Task: estimate the DFT (PBEsol) result for ordered Sc₀.₄Ga₀.₂Al₀.₄N (space group R3̄m).
Answer: static permittivity 38.4

Q: What does DFT (PBEsol) give for CsPbInCl6 (space group P312) (-0.8% uniaxial strain along [11-20]) (remark: without LO-TO splitting)?
A: The top optical phonon is 256 cm-1.

Task: estimate the DFT (r2SCAN) result for ordered LiTaSe₀.₅S₁.₅ (space group P3m1).
Answer: static permittivity 14.3

Task: estimate the DFT (r2SCAN) result for NaAg₃HfS₄ (space group P4̄3m).
Answer: lowest optical phonon at the zone centre (negative if imaginary) 35.23 cm⁻¹, mean electronic relative permittivity 4.635, long-wavelength refractive index (mean over directions) 2.153 and birefringence (extraordinary less ordinary index) 0.000

Q: What does DFT (LDA) give for wurtzite zinc sulfide (space group P6₃mc)?
A: The volume is 19.0 Å³/atom.
In experiments on it, the volume is 19.81 Å³/atom (diffraction).

Q: What does hybrid DFT (HSE06) give for RhNiAl2 (space group Cmmm) (remark: doubtful: it relaxed to a cell whose proportions differ from the given one's by over 8%)?
A: The bulk modulus is 192 GPa.

Task: estimate the DFT (PBEsol) result for PbZnCd₂Se₂Te₂ (space group Cm).
Answer: theoretical band gap 0.89 eV

Task: estimate the DFT (LDA) result for 1T-platinum diselenide (under uniaxial strain of +1.5% in the [112̄0] direction) (remark: doubtful: it relaxed to a cell whose proportions differ from the given one's by over 8%).
Answer: volume 19.4 Å³/atom
As measured, unstrained PtSe2 (P-3m1) has a volume of 20.18 Å³/atom (diffraction).

Task: estimate the DFT (r2SCAN) result for TiWB (space group Cmcm).
Answer: volume 12.3 Å³/atom

Task: estimate the DFT (PBEsol) result for ordered Ta₀.₇₅Nb₀.₂₅W (space group Cmmm).
Answer: lowest optical phonon at the zone centre (negative if imaginary) 136.2 cm⁻¹, electron-phonon coupling constant λ 0.359 and electrons' mean free path at 300 K 13.58 nm

Task: estimate the SevenNet-0 (machine-learned potential) result for Mo3Nb3Pt2 (space group R32).
Answer: volume 16.7 Å³/atom

Task: estimate the HISS result for ordered ZnS₀.₅Te₀.₅ (space group P3m1).
Answer: theoretical smallest direct gap 1.569 eV

Q: What does DFT (r2SCAN) give for ZnGeN2 (space group R-3m) (+2% biaxial strain in the (10-10) plane)?
A: The strain normal to the (10-10) plane is -1.012 %.

Task: estimate the DFT (r2SCAN) result for ScBiSbInO₆ (space group R3) (under 6 GPa pressure).
Answer: static permittivity 23.8

Task: estimate the GAM result for ordered In₀.₅Al₀.₅As₀.₂₅Sb₀.₇₅ (space group P4̄m2).
Answer: energy of formation 0.16 eV/atom

Task: estimate the DFT (PBEsol) result for SrCaMgGa (space group F4̄3m) (remark: doubtful).
Answer: phonon-limited resistivity at 300 K 44.5 μΩ cm

Q: What does DFT (PBEsol) give for In₃Al₂SbSe₆ (space group C2/m)?
A: The bulk modulus is 49 GPa.

Q: What does vdW-DF-C09 give for I2Br (space group C2) (+1% uniaxial strain along [010])?
A: The lowest optical phonon at the zone centre (negative if imaginary) is 33.93 cm⁻¹.

Q: What does DFT (LDA) give for YAuSn (space group P6₃mc)?
A: The volume is 22.3 Å³/atom.
In experiments on YAuSn (P63mc), the volume is 22.87 Å³/atom (diffraction).

Task: estimate the DFT (r2SCAN) result for Ti₃Mo₃AgCu (space group R3).
Answer: density of states within about 0.2 eV of the Fermi level 1.020 states/eV per atom

Q: What does DFT (PBEsol) give for ordered Ta₀.₅Nb₀.₅AsO₅ (space group Amm2)?
A: The volume is 14.8 Å³/atom.

Task: estimate the revTPSS result for Ru₂Al₃ (space group I4/mmm).
Answer: density of states within about 0.2 eV of the Fermi level 0.274 states/eV per atom

Task: estimate the DFT (r2SCAN) result for β-Ga2O3 (space group C2/m).
Answer: elastic Debye temperature 546.8 K
When it is measured, the Debye temperature is 562 K (single crystal, from elastic constants measured by resonant ultrasound spectroscopy).

Task: estimate the HSE06+D3 result for CuAu-ordered copper aluminum diselenide (under uniaxial strain of -0.8% in the [110] direction).
Answer: theoretical band gap 2.14 eV
In experiments on unstrained CuAlSe2 (chalcopyrite, I-42d), the band gap is 2.7 eV (direct).